DFT results

When Mn3As (space group Cmcm) is calculated with r²SCAN (remark: not the ground state), the cell volume per atom is 15.8 Å3/atom.
When BaTi2O5 (space group C2/m) (under 8 GPa) is calculated with r²SCAN, the cell volume per atom is 12.1 Å3/atom. In experiments on BaTi2O5 (C2/m) at ambient pressure, the volume is 12.68 Å³/atom (diffraction).
When CrRh4 (space group I4/m) (-3% isotropic strain within the (001) plane) is calculated with PBEsol+SOC, the electronic DOS in a window of about ±0.2 eV centered on the Fermi energy is 1.098 states/eV per atom, the maximum spin magnetic moment on a single atom is 1.786 μ_B and the largest orbital moment magnitude on any atom is 0.019 μ_B.
We ran r²SCAN on BaCr2O5 (space group Pmmn) (+3% uniaxial deformation along [001]) and found that its energy difference ΔE with respect to the unstrained lattice is 1.664 meV/atom and its uniaxial stress σ (positive in tension) is 1.321 GPa.
We ran r²SCAN on KHTeO3 (space group P-1) and found that its effective mass of electrons is 1.09 m_e.
When CdHg3MgTe5 (space group R3m) (under 3 GPa) is calculated with GGA-PBEsol, the computed smallest direct gap is 0.170 eV.
When zinc-blende InP (space group F-43m) (+6.75% shear strain between [001] and [110]) is calculated with HSE, the computed smallest direct gap is 1.113 eV, the hole effective mass (harmonic mean over directions) is 0.198 m_e, the energy difference ΔE with respect to the unstrained lattice is 17.02 meV/atom and the shear stress is 3.196 GPa. In the lab, unstrained InP (zincblende, F-43m) shows a band gap of 1.34 eV (300 K) and a hole mass of 0.6 m_e.
We ran DSH on C4H8N3O4As (space group P1) (under 1 GPa) and found that its computed energy band gap is 6.35 eV.
When Co3PtNi2 (space group P2/m) (+1.5% uniaxial deformation along [010]) is calculated with r²SCAN, the electronic DOS in a window of about ±0.2 eV centered on the Fermi energy is 0.764 states/eV per atom, the spin polarization around the Fermi energy is -63.50 %, the maximum spin magnetic moment on a single atom is 2.068 μ_B, the energy difference ΔE with respect to the unstrained lattice is 2.935 meV/atom and the uniaxial stress σ (positive in tension) is 5.090 GPa.
When Ti3SSe5 (space group Cm) is calculated with MGGAC, the computed energy band gap is 0.00 eV.
When In5N2As3 (space group Imm2) is calculated with MS0 (remark: doubtful: it includes the strain energy of another functional's geometry), the enthalpy of formation is 0.02 eV/atom.
We ran GFN1-xTB (tight binding) on Bi3Se4 (space group R-3m) (+1% uniaxial deformation along [0001]) (remark: doubtful: it relaxed to a cell whose proportions differ from the given one's by over 8%) and found that its energy difference ΔE with respect to the unstrained lattice is 0.247 meV/atom and its uniaxial stress σ (positive in tension) is 0.258 GPa.